{"compound": "rhombohedral In4GaN5", "space_group": "R-3m", "lab value": "Ga0.2In0.8N (alloy, P63mc): band gap 0.98 eV (film, 10 K, photoluminescence)", "method": "CAM-B3LYP", "calculated band gap E_g [eV]": 4.13}
{"compound": "rhombohedral SrNiAuZn", "space_group": "R3m", "system": "in the SrNiCuZn lattice", "method": "HSE06", "calculated band gap E_g [eV]": 0.00}
{"compound": "cubic Ba2LaBiO6", "space_group": "Fm-3m", "lab value": "Ba2LaBiO6 (phase not stated): optical gap 1.77 eV (powder, square-root (indirect-type) extrapolation, diffuse reflectance)", "method": "HSE06", "calculated band gap E_g [eV]": 3.81}
{"compound": "tetragonal TiSiO4", "space_group": "I-4", "system": "+2% biaxial strain parallel to (001)", "method": "WC", "calculated band gap E_g [eV]": 3.90}
{"compound": "wurtzite AlP", "space_group": "P6_3mc", "system": "at a pressure of 0.5 GPa", "lab value": "AlP (phase not stated) at ambient pressure: band gap 2.45 eV (approximate)", "method": "HSE06", "calculated band gap E_g [eV]": 2.70}
{"compound": "rhombohedral VNb4", "space_group": "R-3m", "system": "in the VMo4 lattice", "method": "r2SCAN-L", "calculated band gap E_g [eV]": 0.00}
{"compound": "tetragonal NaBaTeF", "space_group": "P4/nmm", "method": "GW (G0W0@HSE06)", "calculated band gap E_g [eV]": 4.48}
{"compound": "Sc2GeO", "space_group": "P63/mmc", "method": "r2SCAN", "calculated band gap E_g [eV]": 0.00}
{"compound": "MgZn4Se3Te2", "space_group": "Cm", "system": "-1% biaxial strain in the (001) plane", "method": "HSE06", "calculated band gap E_g [eV]": 2.21}
{"compound": "CuC2NH2I", "space_group": "P-1", "method": "LDA", "calculated band gap E_g [eV]": 0.76}
{"compound": "trigonal BaMnZnF6", "space_group": "P312", "method": "M05-2X", "calculated band gap E_g [eV]": 8.84}
{"compound": "ZrTaSnS6", "space_group": "P3m1", "system": "at 2 GPa", "method": "HSE06+D3(BJ)", "calculated band gap E_g [eV]": 0.00}
{"compound": "Mg2AuAl3", "space_group": "R-3m", "method": "M06-SX", "calculated band gap E_g [eV]": 0.00}
{"compound": "BiTaO4", "space_group": "I41/a", "lab value": "BiTaO4 (P-1): band gap 2.77 eV (powder, UV-visible diffuse reflectance)", "method": "GW (G0W0@HSE06)", "calculated band gap E_g [eV]": 4.86}
{"compound": "cubic CuAg", "space_group": "Fd-3m", "method": "TM", "calculated band gap E_g [eV]": 0.00}
{"compound": "orthorhombic ZrTe", "space_group": "Pnma", "system": "in the TiTe lattice", "method": "HSE06", "calculated band gap E_g [eV]": 0.00}
{"compound": "hexagonal HfCoP", "space_group": "P-62m", "system": "in the NbCoP lattice", "method": "HSE06", "calculated band gap E_g [eV]": 0.00}
{"compound": "cubic KCaIrH6", "space_group": "F-43m", "method": "DSH", "calculated band gap E_g [eV]": 6.19}
{"compound": "rhombohedral LaPd2Si", "space_group": "R-3m", "system": "in the LaPd2Ga lattice", "method": "HISS", "calculated band gap E_g [eV]": 0.00}
{"compound": "tetragonal Al2BP2As", "space_group": "I-4m2", "method": "DSH", "calculated band gap E_g [eV]": 1.56}
{"compound": "monoclinic As4Se3Te3", "space_group": "Cm", "system": "-3% biaxial strain parallel to (100)", "lab value": "unstrained As2Se1.5Te1.5 (alloy, amorphous): optical gap 0.94 eV (optical absorption edge)", "method": "GW (G0W0@r2SCAN)", "calculated band gap E_g [eV]": 0.64}
{"compound": "cubic Mo3Rh", "space_group": "Fm-3m", "method": "PBEsol", "calculated band gap E_g [eV]": 0.00}
{"compound": "monoclinic ZnCd5S4Se2", "space_group": "Cm", "method": "HSE06", "calculated band gap E_g [eV]": 1.94}
{"compound": "orthorhombic CdHg2Se2Te", "space_group": "Cmc2_1", "method": "MVS", "calculated band gap E_g [eV]": 1.14}
{"compound": "tetragonal Au2ZnSnTe4", "space_group": "I-4", "system": "in the Au2ZnGeTe4 lattice", "method": "HSE06", "calculated band gap E_g [eV]": 0.21}
{"compound": "ZrGe2O6", "space_group": "P-31m", "system": "+6.75% shear strain between [11-20] and [0001]", "method": "r2SCAN+D3(BJ)-ATM", "calculated band gap E_g [eV]": 3.92}
{"compound": "monoclinic Ba2LaTaO6", "space_group": "C2/m", "method": "ωB97X", "calculated band gap E_g [eV]": 10.22}
{"compound": "rhombohedral In2GaAl2As5", "space_group": "R3m", "system": "at a pressure of 1 GPa", "method": "B1WC", "calculated band gap E_g [eV]": 1.05}
{"compound": "rhombohedral CaReF6", "space_group": "R-3", "method": "DD-RSH-CAM", "calculated band gap E_g [eV]": 8.58}
{"compound": "monoclinic CaAlSiN3", "space_group": "P2_1", "lab value": "CaAlSiN3 (orthorhombic, Cmc21): band gap 4.91 eV", "method": "HSEsol", "calculated band gap E_g [eV]": 4.68}
{"compound": "triclinic InFeF6", "space_group": "P-1", "system": "-0.5% [11-20] uniaxial strain", "method": "PBEsol0", "calculated band gap E_g [eV]": 5.84}
{"compound": "cubic Y6AlGaN2", "space_group": "Fm-3m", "method": "HSE06", "calculated band gap E_g [eV]": 0.00}